Calculated properties

DFT (LDA) gives O_N (site 5 of 5) in Ga4Al2N5P (space group P3m1, no. 156) (20% O) a density of states within about 0.4 eV of the Fermi level of 0.172 states/eV per atom.
DFT-PBE predicts that neutral V_Al (site 1 of 2) in LaYAl6 (space group P-6m2, no. 187) (48-atom cell, from the pure elements) (remark: doubtful: it includes the strain energy of another functional's geometry) has a defect formation energy of 1.56 eV.
DFT-PBEsol gives a neutral O interstitial in HfTiSi4 (space group P-1) (36-atom cell) a density of states within about 0.4 eV of the Fermi level of 0.294 states/eV per atom.
MACE-MPA-0 (machine-learned potential) predicts that AlIn2NP2 (space group Pm, no. 6) has a shear modulus (Hill average) of 31.17 GPa, a Young's modulus (Hill average) of 82.67 GPa, a highest zone-centre vibration of the computed cell of 560.6 cm⁻¹, an energy of mixing from In3NP2 and Al3NP2 in the Pm structure of 44.58 meV/atom, a Poisson's ratio (Hill average) of 0.326 and a Vickers hardness (empirical estimate) of 4.707 GPa.
PBE0@PBE gives a (10-10)-oriented AlN surface (5.4 Å film) an electron affinity of 2.47 eV. In experiments on AlN (wurtzite, P63mc), the electron affinity is 1.9 eV (298 K).
DFT-PBE gives a (100)-oriented W2Ga5 surface (space group P4/mbm, no. 127) (9.1 Å film) a work function of 4.41 eV.
HSE06@PBE predicts that a free-standing 2D crystal of BN (space group P-6m2, no. 187) (3 layers) has a calculated band gap of 5.77 eV. When BN (P-6m2) is measured, the optical gap is 5.83 eV (film, 1 layer, UV-vis absorption).
DFT-PBEsol predicts that the (0001) surface of hcp Cu (space group P63/mmc) (12.5 Å film) has a mean distance to the nearest neighbour of 2.514 Å, a distance between the film's outermost nuclei of 10.34 Å and a shortest distance between two atoms of 2.514 Å.
DFT-r2SCAN predicts that a (110)-oriented surface of hawleyite (CdS) (18.7 Å film) has an ionization potential of 6.26 eV. When CdS (phase not stated) is measured, the ionisation energy is 6.7 eV (single crystal, (110) face, 1x1 surface).
DFT (LDA) predicts that Ga_Sn in ZrSnS2Se2 (space group P3m1, no. 156) (1 in 4) (remark: doubtful: it includes the strain energy of another functional's geometry) has a substitution energy of 0.43 eV.
MACE-MPA-0 (machine-learned potential) predicts that MgZnO2 (space group P3m1, no. 156) has a volume of 12.3 Å³ per atom.
PBEsol+SOC gives Sc_Zr in ZrMo2 (space group I4_1/amd, no. 141) (under -0.8% of biaxial strain in the (001) plane, 25% Sc) a density of states within about 0.4 eV of the Fermi level of 0.698 states/eV per atom.
optB88-vdW gives a neutral W interstitial in WSeTe (space group Pm) (24-atom cell, from the pure elements) (remark: doubtful: it includes the strain energy of another functional's geometry) a defect formation energy of 5.19 eV.
r2SCAN+D3(BJ) gives P_Se in SnSSe (space group P6_3mc, no. 186) (under +0.75% of biaxial strain in the (0001) plane (on the ordered crystal's own axes), 1 in 8) (remark: doubtful: it includes the strain energy of another functional's geometry) a substitution energy of 2.23 eV.
DFT (LDA) predicts that Li4Cd2SiGeO8 (space group C2) (remark: doubtful) has a hole mass (harmonic mean over directions) of 2.910 m_e.
DFT-r2SCAN gives the (110) surface of Au (space group Im-3m) (4.6 Å film) a work function of 5.37 eV. As measured, Au (fcc, Fm-3m) has a work function of 5.2 eV (single crystal, (110) face).
HSE06@PBE gives tetragonal ZrO2 a calculated band gap of 6.05 eV. Experiment gives it a band gap of 5.8 eV (tetragonal).
vdW-DF predicts that a (11-20)-oriented NaInSe2 surface (space group R-3m, no. 166) (4.0 Å film) has an ionization potential of 5.66 eV.
DFT-PBE gives a (100)-oriented PtPdGe2 surface (space group Pmn2_1, no. 31) (5.5 Å film) a work function of 4.41 eV.
DFT-PBEsol predicts that a (100)-oriented Pb3SSeTe surface (space group I4mm, no. 107) (8.7 Å film) has an electron affinity of 3.96 eV.
DFT-r2SCAN predicts that a (110)-oriented L10 NiFe surface (space group P4/mmm, no. 123) (14.0 Å film) has a work function of 4.61 eV.
PBE+D3 predicts that a (11-20)-oriented InAlO3 surface (space group R3m, no. 160) (9.7 Å film) (remark: doubtful: it includes the strain energy of another functional's geometry) has a surface energy of 1.46 J/m².
DFT-PBEsol predicts that Cu4I3Cl (space group P-43m, no. 215) has a volume of 24.3 Å³ per atom.
DFT-PBEsol gives VF3 (space group R-3c, no. 167) an energy of formation of -2.87 eV per atom. Measurements on VF3 (R-3c) find a formation enthalpy of -1297 kJ/mol (298.15 K).
DFT-PBE predicts that a (11-20)-oriented CuInS2 surface (space group P6_3/mmc, no. 194) (7.9 Å film) has a calculated band gap of 1.56 eV. As measured, bulk CuInS2 (chalcopyrite, I-42d) has a band gap of 1.53 eV (single crystal, 300 K, spectroscopic ellipsometry).
DFT-PBE gives Ga_Ge (site 1 of 2) in GeSi2N4 (space group Pm, no. 6) (1 in 4) (remark: doubtful: the moment doesn't fit the electron count, so bands are partly filled on this k-mesh) a net spin moment of the cell of 0.711 μB and a largest spin moment on one atom of 0.081 μB.
PBE+rVV10L predicts that a free-standing 2D crystal of In2SeS (space group R3m, no. 160) (1 layer) (remark: doubtful) has an electron affinity of 4.37 eV.
SevenNet-0 (machine-learned potential) gives Cd_Pd in PtPdSi2 (space group P2_1/m, no. 11) (under -3% of biaxial strain in the (010) plane (on the ordered crystal's own axes), 1 in 8) a substitution energy of 2.09 eV.
DFT-PBE gives Ba5SrGaBiO2 (space group Pmm2, no. 25) a volume of 32.0 Å³ per atom.
DFT-PBEsol predicts that Mn_Cd in CdTe (1 in 16) (remark: doubtful) has a net spin moment of the cell of 5.003 μB.
DFT-PBEsol predicts that neutral W_Mo (site 1 of 2) in WMo3Te8 (space group P-6m2, no. 187) (36-atom cell, from the pure elements) (remark: doubtful: it includes the strain energy of another functional's geometry) has a defect formation energy of 0.63 eV.
PBE0@PBE predicts that a free-standing 2D crystal of orthorhombic GeS (space group Pnma, no. 62) (1 layer) has a calculated band gap of 2.97 eV. When GeS (Pnma) is measured, the band gap is 1.6 eV (nanostructure, 60 layers, absorption edge).